First-principles data

Crystal  Symmetry  Case  measured  Method  Remark  Result
Fe2Co2PdNi  Cm, no. 8  -  -  PET-OMat-S (machine-learned potential)  -  lowest ω_opt(Γ) (< 0 if imaginary) 130.5 cm^-1
ordered AlP0.5Sb0.5  P3m1, no. 156  -  -  PBEsol  -  calculated band gap Eg 0.3 eV
BaMn2Sb2O8  R-3, no. 148  -  -  PBE+U  -  a-axis length 5.398 Å; c-axis length 24.07 Å
ZnSn3O4  P4mm, no. 99  -  -  SevenNet-l3i5 (machine-learned potential)  doubtful: it includes the strain energy of another functional's geometry  heat of formation -1.2 eV atom⁻¹
anatase TiO2  -  -  volume = 11.17 Å³/atom (diffraction)  CHGNet 0.3.0 (machine-learned potential)  -  cell volume per atom 12 Å³ per atom
Ba3HfTi2O9  Pmm2, no. 25  -  -  PBE  -  CBM effective mass 0.82 mₑ
half-Heusler ErNiSb  F-43m  -2.25% biaxial strain in the (001) plane  -  PBEsol  -  crystal density 9.748 g/cm3; average nearest-neighbor distance 2.680 Å; shortest Sb–neighbor distance in the first coordination shell 2.680 Å; longest Sb bond length in the first coordination shell 2.680 Å; strain perpendicular to the (001) plane 1.204 %
Fe2CoNi  Pmmm  +3% biaxial strain in the (100) plane  -  PBE  -  DOS near EF (about ±0.2 eV) 0.999 states/eV per atom; average vF 2.952 10⁵ m/s; electron spin polarization in an energy window around EF -57.85 %; highest spin magnetic moment among all atomic sites 2.614 μB